{"formula": "monoclinic As₃AlN₃Sb", "sg": "Cm, no. 8", "xc": "r²SCAN", "calculated band gap [eV]": 0.00}
{"formula": "tetragonal RhMoZrHf", "sg": "P4mm, no. 99", "xc": "HSE", "remark": "doubtful: differences from other cells or methods may come from unequal k-meshes, smearings or other settings", "lowest optical phonon at the zone centre (negative if imaginary) [cm⁻¹]": 88.33}
{"formula": "orthorhombic ordered In₀.₅Ga₀.₅N", "sg": "Pmn2₁, no. 31", "xc": "AK13", "calculated band gap [eV]": 1.18, "experiment": "In0.5Ga0.5N (alloy, wurtzite, P63mc): band gap = 1.75 eV (film, 295 K, optical absorption)"}
{"formula": "Ta3Ru", "sg": "Immm", "xc": "OFR2", "density of states within about 0.2 eV of the Fermi level [states/eV per atom]": 0.532, "mean Fermi velocity [10⁵ m/s]": 5.042}
{"formula": "monoclinic Mo₂SSe₂Te", "sg": "Pm, no. 6", "xc": "rVV10", "hole mass (harmonic mean over directions) [m_e]": 1.062, "shear modulus (Hill average) [GPa]": 28.94, "Young's modulus (Hill average) [GPa]": 72.09, "Poisson's ratio (Hill average)": 0.246}
{"formula": "tetragonal Rh₂Mo₅Ta", "sg": "P4̄m2, no. 115", "xc": "MACE-MPA-0 (machine-learned potential)", "lowest optical phonon at the zone centre (negative if imaginary) [cm⁻¹]": 67.88}
{"formula": "Cr2AlB", "sg": "P63/mmc", "case": "-1.6% uniaxial strain along [11-20]", "xc": "DFT-LDA", "density of states within about 0.2 eV of the Fermi level [states/eV per atom]": 0.856, "energy relative to the unstrained cell [meV/atom]": 2.425, "uniaxial stress, positive in tension [GPa]": -4.522}
{"formula": "Sc2CoAg", "sg": "P4/mmm", "xc": "r²SCAN", "volume [Å³ per atom]": 17.8}